tetragonal technetium oxide TcO2 in P4_2/mnm
functional: optB86b-vdW
mean density of states in a window of roughly ±0.2 eV centred on E_F: 0.646 states/eV per atom
total energy with respect to the P21/c structure: 49.71 meV/atom

cubic Ag2CoAl intermetallic in Fm-3m
functional: r2SCAN+rVV10
mean density of states in a window of roughly ±0.2 eV centred on E_F: 1.308 states/eV per atom
mean Fermi velocity ⟨v_F⟩: 2.377 10⁵ m/s
spin polarisation of the electronic states near the Fermi level: -78.39 %
maximum site-projected spin moment: 1.740 μB

tetragonal cerium cadmium copper oxide CeCdCuO4 in I4mm, uniaxial strain ε = +1.5% along [110]
functional: LDA+U
mean density of states in a window of roughly ±0.2 eV centred on E_F: 0.158 states/eV per atom

tetragonal Ni8CO in P4/mmm, non-spin-polarized
functional: rVV10
mean density of states in a window of roughly ±0.2 eV centred on E_F: 1.506 states/eV per atom

monoclinic GaInSb2N4 in Pm, same cell size and shape as InGaAl2N4
functional: r2SCAN
mean density of states in a window of roughly ±0.2 eV centred on E_F: 0.103 states/eV per atom

AgCuPdAl in F-43m
functional: WC
mean density of states in a window of roughly ±0.2 eV centred on E_F: 0.324 states/eV per atom
mean Fermi velocity ⟨v_F⟩: 10.81 10⁵ m/s

trigonal Ag2CuIn intermetallic in P3m1
functional: RPBE
mean density of states in a window of roughly ±0.2 eV centred on E_F: 0.269 states/eV per atom
mean Fermi velocity ⟨v_F⟩: 10.69 10⁵ m/s

B2 NiBe
functional: PBEsol
mean density of states in a window of roughly ±0.2 eV centred on E_F: 0.469 states/eV per atom
mean Fermi velocity ⟨v_F⟩: 4.322 10⁵ m/s

cubic Mn in Fm-3m
functional: PBE
mean density of states in a window of roughly ±0.2 eV centred on E_F: 1.381 states/eV per atom
mean Fermi velocity ⟨v_F⟩: 4.274 10⁵ m/s

tetragonal gold titanium molybdenum oxide Au2TiMoO6 in P4/mmm
functional: r2SCAN
remark: doubtful
mean density of states in a window of roughly ±0.2 eV centred on E_F: 0.196 states/eV per atom

rhombohedral NiNaO2
functional: r2SCAN
mean density of states in a window of roughly ±0.2 eV centred on E_F: 0.492 states/eV per atom
mean Fermi velocity ⟨v_F⟩: 1.437 10⁵ m/s
spin polarisation of the electronic states near the Fermi level: 100 %
maximum site-projected spin moment: 0.946 μB
observed: NiNaO2 (monoclinic Jahn-Teller distorted layered structure, C2/m): ordered moment = 1 μB (powder, for Ni, neutron diffraction)

cubic LiMg2Ag intermetallic in Fm-3m, uniaxial strain ε = +1.5% along [111]
functional: PW91
mean density of states in a window of roughly ±0.2 eV centred on E_F: 0.347 states/eV per atom
mean Fermi velocity ⟨v_F⟩: 10.24 10⁵ m/s
E_strained − E_unstrained: 1.125 meV/atom
axial stress under uniaxial loading (tensile positive): 1.315 GPa